First-principles data

Sr2CoMoO6 [P-1] was studied in r2SCAN+U, where its largest atom-resolved magnetic moment equals 2.61 μ_B, its volume magnetization μ0M equals 0.00 T and its lowest energy among non-FM spin configurations, referenced to FM equals -12 meV per magnetic atom.

hexagonal intermetallic LuBe5 [P6/mmm, No. 191] was studied in derived from r2SCAN and from Eliashberg theory (on PBEsol's linear response), where its thermodynamic critical magnetic field at 0 K equals 2 mT.

Within isotropic Eliashberg theory in PBEsol, cubic intermetallic ZrAu2Cd [Fm-3m, No. 225] is found to have an isotropic Eliashberg Tc of 0.5 K.

rhombohedral cesium bismuth oxide (CsBi3O5) [R3m, No. 160] was studied in r²SCAN, where its net magnetic moment μ equals 0.00 μB per atom.

Within r²SCAN, Pd3In [Pmmn] is found to have a minimum over directions of the r2SCAN phonon-limited resistivity ρ at 300 K of 5.39 μΩ-cm, a ratio of the largest to the smallest principal resistivity calculated with r2SCAN of 1.08, a Ziman resistivity ρe-ph at T = 77 K (r²SCAN) of 1.01 μΩ-cm, a phonon-limited temperature coefficient of resistivity α (r2SCAN, 300 K) of 0.351 % per K, a τ_Drude (300 K, r2SCAN) of 29.2 fs and a plasma energy ħω_p (r2SCAN) of 5.51 eV.

hexagonal Cs2Mo3O9(TeO3) [P63, No. 173] was studied in r²SCAN, where its computed band gap Eg equals 3.01 eV.

Within r²SCAN, Hf(CN2)2 [Pbcn] (remark: without LO-TO splitting) is found to have a highest phonon wavenumber at q = 0 (without LO–TO splitting) of 2312 cm-1.

PdTe3Se2 [Cm] (no spin) was studied in r2SCAN+rVV10, where its ΔHf equals -0.17 eV/atom.

tetragonal barium iridium phosphide (BaIr2P2) [I4/mmm, No. 139] was studied in optB86b-vdW, where its atomic volume equals 19.7 Å³ per atom. As measured, BaIr2P2 (I4/mmm) has a volume of 19.58 Å³/atom (diffraction).

Within HSE, monoclinic Ga2Al(AsO4)3 [C2, No. 5] is found to have a ΔHf of -1.75 eV/atom.

LiSrLaI6 [P-31c] was studied in r²SCAN, where its density equals 4.28 g/cm3 and its E_coh equals 3.36 eV/atom.

Within r²SCAN, rhombohedral palladium mercury lead sulfide (Pd3HgPbS2) [R-3m, No. 166] is found to have a ΔHf of -0.41 eV/atom.

orthorhombic zirconium iron silicide (ZrFeSi) [Pnma, No. 62] was studied in r2SCAN, from the Fermi surface, where its mean intraband plasma frequency equals 1.57 eV.

Within DFT-LDA, cubic potassium hexachloromanganate(IV) [Fm-3m, No. 225] is found to have an attenuation length at a wavelength of 30.4 nm from time-dependent DFT of 79.0 nm, an attenuation length at a wavelength of 58.4 nm from time-dependent DFT of 9.5 nm, a reflectivity at 30.4 nm (TDDFT) of 0.53 %, a reflectivity at 58.4 nm (TDDFT) of 8.7 % and a ratio of the absorption depth at 30.4 nm to that at 58.4 nm of 8.3.

ScRh6SiP3 [P-6] was studied in r²SCAN, where its width of the energy window where the principal components of Re ε differ in sign equals 0.00 eV, its chroma C* equals 4, its lightness index L* equals 77, its a* value equals -3, its CIELAB yellow-blue coordinate b* equals 3 and its smallest principal value of ħω_p equals 2.02 eV.

LaNiN [P42/mmc] was studied in r²SCAN, where its ΔHf equals -0.95 eV/atom.